According to DFT-HSE06, Li2HgSiSe3Te [Cm] has a hole mass (harmonic mean over directions) of 0.934 m_e. According to PBEsol+D3(BJ), Be2Pb2P3Sb [C2] has a density of states within about 0.2 eV of the Fermi level of 0.070 states/eV per atom. At the PET-MAD-S 1.6+D3(BJ) (machine-learned potential) level, Al3B2As5 [Imm2] (-3% biaxial strain in the (100) plane) shows a volume of 17.9 Å³/atom. At the HISS level, Ti2Ni2InSb [I-42d] shows a calculated band gap of 0.54 eV. At the DFT-r2SCAN level, Ti2AgCu [P4mm] shows an energy of formation of -0.08 eV/atom. At the DFT-PBEsol level, rhombohedral niobium oxide (NbO) [R-3m, no. 166] shows an elastic Debye temperature of 627.7 K. As measured, NbO (ordered defect NaCl, Pm-3m) has a Debye temperature of 657 K (calorimetric, extrapolated to 0 K). At the DSH level, orthorhombic ZnSiN2 [Pna21, no. 33] ([001], [100] shear strain component = +3.6%) (remark: doubtful: differences from other cells or methods may come from unequal k-meshes, smearings or other settings) shows a calculated band gap of 5.50 eV. According to PET-OMat-S (machine-learned potential), hexagonal rubidium yttrium thallium telluride (RbY2TlTe4) [P-6m2, no. 187] has a shear modulus (Hill average) of 16.46 GPa, a Young's modulus (Hill average) of 41.35 GPa, an elastic constant C11 of 48.94 GPa, an elastic constant C12 of 17.15 GPa, an elastic constant C13 of 17.28 GPa and an elastic constant C33 of 53.26 GPa. At the PET-MAD-S 1.6 (machine-learned potential) level, rhombohedral AgSbF6 [R-3, no. 148] (at p = 3 GPa) (remark: without LO-TO splitting) shows a top optical phonon of 644 cm-1. According to DFT-HSE06, tetragonal strontium platinum hydride (Sr2PtH4) [I4/mmm, no. 139] (+2% equibiaxial strain in (001), other strain components zero) has a calculated band gap of 1.41 eV. At the M06-SX level, trigonal rubidium tin antimonide (RbSnSb) [P3m1, no. 156] shows a calculated band gap of 0.46 eV. According to DFT-HSE06, rhombohedral niobium tantalum carbide (NbTa2C2) [R-3m, no. 166] (constrained to the NbV2C2 lattice) has a calculated band gap of 0.00 eV. According to DFT-PBEsol, tetragonal Ta-Mo compound Ta5Mo2 [I4/mmm, no. 139] has an elastic constant C33 of 319.5 GPa, an elastic constant C44 of 58.37 GPa, a Poisson's ratio (Hill average) of 0.365, a longitudinal speed of sound in a polycrystal of 4.527 km/s, a transverse speed of sound in a polycrystal of 2.088 km/s and an elastic Debye temperature of 273.0 K. According to DFT-PBEsol, orthorhombic magnesium nickel palladium antimonide (Mg3Ni5PdSb3) [Imm2, no. 44] has a longitudinal speed of sound in a polycrystal of 4.694 km/s, a transverse speed of sound in a polycrystal of 2.244 km/s and an elastic Debye temperature of 307.2 K. According to SevenNet-0 (machine-learned potential), Y2C3N6 [C2/m] has a lowest optical phonon at the zone centre (negative if imaginary) of 99.80 cm⁻¹. According to PET-OMat-S (machine-learned potential), FeCo4 [R-3m] (remark: without LO-TO splitting) has a top optical phonon of 273 cm-1. According to DFT-r2SCAN, Ba2SrGa2AsP3 [Cm] has a mean distance from the Ga site to its 4 nearest neighbours of 2.475 Å. According to DFT-PBEsol, tetragonal platinum boride (PtB) [P4/nmm, no. 129] has a volume of 11.4 Å³/atom. As measured, PtB (P63/mmc) has a volume of 9.91 Å³/atom (diffraction). At the HLE17 level, rhombohedral aluminum cobalt fluoride (AlCoF6) [R-3, no. 148] shows a net moment of 0.50 μB/atom. At the DFT-HSE06 level, CaYIr2Ga [Imm2] (+4.5% shear strain between [001] and [100]) shows a calculated band gap of 0.00 eV. At the DFT-PBEsol level, trigonal AlBP2 [P3m1, no. 156] (-2% axial strain in the [11-20] direction) shows an energy relative to the unstrained cell of 3.839 meV/atom and a uniaxial stress, positive in tension of -3.953 GPa. According to PET-OMAD-S (machine-learned potential), SnGeSi2O8 [Cmm2] has a shear modulus (Hill average) of 142.7 GPa, a Young's modulus (Hill average) of 357.3 GPa, a Poisson's ratio (Hill average) of 0.252, a longitudinal speed of sound in a polycrystal of 8.757 km/s, a transverse speed of sound in a polycrystal of 5.042 km/s and an elastic Debye temperature of 793.8 K. At the DFT-r2SCAN level, tetragonal sodium bismuth sulfide (Na3BiS4) [I-42m, no. 121] (remark: doubtful) shows a hole mass (harmonic mean over directions) of 2.108 m_e. According to DFT-PBEsol, cubic palladium phosphide (Pd2P) [Fm-3m, no. 225] has an energy of formation of -0.47 eV/atom. According to DFT-PBEsol, tetragonal Hf-Ni-Ga compound Hf2NiGa [P4/mmm, no. 123] has a resistivity times mean free path, ρλ (mean over directions) of 10.63 10⁻¹⁶ Ω m², a resistivity times mean free path, ρλ (in the basal plane) of 10.17 10⁻¹⁶ Ω m², a Poisson's ratio (Hill average) of 0.349, a longitudinal speed of sound in a polycrystal of 4.054 km/s, a transverse speed of sound in a polycrystal of 1.952 km/s and an elastic Debye temperature of 256.6 K. At the DFT-r2SCAN level, CsRbBr2 [R-3m] shows a volume of 45.1 Å³/atom. According to PET-MAD-S 1.6 (machine-learned potential), trigonal strontium lanthanum copper antimonide (SrLaCu2Sb2) [P-3m1, no. 164] has a shear modulus (Hill average) of 35.52 GPa, a Young's modulus (Hill average) of 88.53 GPa, an elastic constant C11 of 121.6 GPa, an elastic constant C12 of 43.39 GPa, an elastic constant C13 of 34.75 GPa and an elastic constant C33 of 73.21 GPa. At the DFT-r2SCAN level, SnHf2SiO8 [P2/m] shows an energy of formation of -2.95 eV/atom. At the DFT-HSE06 level, K3P [P63/mmc] shows a lattice constant a of 5.693 Å, a lattice constant c of 10.07 Å, a density of 1.742 g/cm³ and a mean distance to the nearest neighbour of 3.304 Å. When it is measured, a = 5.691, c = 10.05 Å (Na3As type). At the r2SCAN+D3(BJ) level, MgScB4 [Pmmm] (1 + 1 superlattice) shows a density of states within about 0.4 eV of the Fermi level of 0.182 states/eV per atom, a Drude plasma energy (mean over directions) of 4.833 eV and a resistivity times mean free path, ρλ (mean over directions) of 15.02 10⁻¹⁶ Ω m². According to DFT (LDA), monoclinic tungsten gold selenide (WAuSe4) [P2/m, no. 10] (constrained to the CrAuSe4 lattice) has a density of states within about 0.4 eV of the Fermi level of 0.483 states/eV per atom. At the GAM level, trigonal AlAsSiS [P3m1, no. 156] (constrained to the AlPSiS lattice) shows a calculated smallest direct gap of 2.339 eV.